Computed values

| formula | symmetry | system | method | remark | result | experiment |
|---|---|---|---|---|---|---|
| TaWS3Te | #156 | - | DFT-r2SCAN | doubtful: it includes the strain energy of another functional's geometry | heat of formation -0.79 eV per atom | - |
| 4H-ZnS | #186 | P63mc symmetry prior to optimization | DFT-PBE | - | unit-cell edge length a 3.847 Å; c-axis length 12.59 Å; density ρ 4.011 g/cm^3; avg. NN distance rNN 2.357 Å; d_min(Zn–any atom) 2.356 Å | a = 3.81, c = 12.46 Å (4H); ZnS (wurtzite, P63mc): density = 4.09 g/cm³ (natural mineral) |
| GeSi4C5 | P3m1 | - | DFT-PBE | - | calculated smallest direct gap 2.841 eV | - |
| Hf3Ta2Ga3 | P63/mcm | - | DFT-PBE | doubtful: it includes the strain energy of another functional's geometry | heat of formation -0.37 eV per atom | - |
| Fe5Pt2Ni4Ag | #25 | applied [010]–[001] shear of +2.25% | DFT-PBEsol | - | avg. NN distance rNN 2.529 Å; minimum first-shell coordination distance d_min of Ni 2.512 Å; longest Ni–neighbour distance in the first coordination sphere 2.637 Å | - |
| MoSnS4 | #187 | - | optB88-vdW | - | mean atomic volume 20.6 Å3/atom | - |
| RhGe | #221 | - | PET-MAD-S 1.6 (machine-learned potential) | - | mean atomic volume 14.1 Å3/atom | RhGe (Pnma): volume = 15.01 Å³/atom (diffraction) |
| Zr3NbC4 | #166 | - | DFT (LDA) | - | average DOS within approximately ±0.2 eV of the Fermi level 0.275 states/eV per atom | - |